Formula; Space group; System; observed; Method; Remark; Result
MoTcCl7; C2/m; -; -; r²SCAN+U; -; E_f -1.1 eV/atom
RbMoCl6; Cm; -; -; r²SCAN+U; the magnetic order is undecided; "maximum atomic magnetic moment μ_max 0.76 μ_B; magnetisation μ0M 0.00 T; energy change from FM to the most stable non-FM ordering 0.0 meV per magnetic atom"
monoclinic NaN3; -; -; NaN3 (R-3m): density = 1.8 g/cm³; r²SCAN+rVV10; -; "calculated density 2.00 g/cm3; energy relative to competing phases -17 meV atom⁻¹; E_coh per atom 4.05 eV/atom"
Cs2LiIr(CN)6; Fm-3m; gap: HSE06, wavelength: 589, thickness: 500; -; an independent-particle absorption spectrum (r²SCAN+rVV10, shifted to HSE06's gap); -; reciprocal dispersive power 43.2
Cs2ThBr6; Fm-3m; -; -; an optimally tuned hybrid (PBE-based, with a spin-orbit correction); -; calculated Eg^dir − Eg (optimally tuned hybrid) 0.00 eV
NaLiS; P4/nmm; -; -; DD-r²SCANH; -; calculated band gap 5.5 eV
Sc2Pt3Zn; P21/m; -; -; DFT (r2SCAN); -; mean atomic volume 17 Å^3/atom
LiMgPtSb; F-43m; -; -; DFT (PBE); -; "calculated density 8.09 g/cm3; E_coh per atom 3.28 eV/atom; density of states at the Fermi level 0.16 per eV per atom"
Cs2PdI2Br4; I4/mmm; -; -; r²SCAN+rVV10, under hydrostatic pressure; -; bulk modulus B under hydrostatic conditions 15 GPa
TlPO4; Cmcm; -; volume = 12.73 Å³/atom (diffraction); hybrid DFT (HSE06); -; mean atomic volume 13 Å^3/atom
Ruddlesden-Popper Ba2ZrS4; -; -; -; r²SCAN+rVV10; -; "calculated density 4.23 g/cm3; energy relative to competing phases -2 meV atom⁻¹; E_coh per atom 5.50 eV/atom"
Cr2AlSi3; C2; NSP calculation; -; DFT (r2SCAN); -; E_f -0.2 eV/atom